Simulation summary

Compound & Space group & Case & Theory & Remark & Highest-frequency Γ mode without LO–TO splitting [cm⁻¹] & measured \\
\hline
ZrTaSi$_{2}$ & R$\bar{3}$m, rhombohedral & -2% (0001) biaxial strain & MACE-MPA-0 (machine-learned potential) & without LO-TO splitting & 359 & - \\
PtS$_{2}$ & P$\bar{3}$m1, trigonal & - & r²SCAN+rVV10 & doubtful: it relaxed to a cell whose proportions differ from the given one's by over 8%; without LO-TO splitting & 343 & PtS2 (P-3m1): highest zone-centre phonon 343 cm⁻¹ (film, Raman) \\
GeSi$_{3}$ & R3m, rhombohedral & +4.5% biaxial strain parallel to (0001), zero out-of-plane strain & GFN1-xTB (tight binding) & without LO-TO splitting & 360 & Si0.75Ge0.25 (diamond-type random alloy, Fd-3m): highest zone-centre phonon 502 cm⁻¹ (film, 300 K, Raman scattering) \\
BiSb$_{7}$ & R3m, rhombohedral & - & DFT-PBE & without LO-TO splitting & 148 & - \\
rock-salt LaS & Fm-3m & +1% biaxial strain in the (001) plane & PET-OMat-S (machine-learned potential) & without LO-TO splitting & 254 & - \\
Sn$_{3}$N$_{4}$ & I$\bar{4}$3d, cubic & - & DFT-PBEsol & without LO-TO splitting & 698 & - \\
h-BN & P6$_{3}$/mmc, hexagonal & +1.5% biaxial strain parallel to (0001), zero out-of-plane strain & r²SCAN+rVV10 & without LO-TO splitting & 1286 & unstrained BN (hexagonal, P63/mmc): highest zone-centre phonon 1370 cm⁻¹ (Lorentz oscillator parameters from literature infrared data) \\
L12 Rh$_{3}$Ti & - & - & RPBE & without LO-TO splitting & 203 & - \\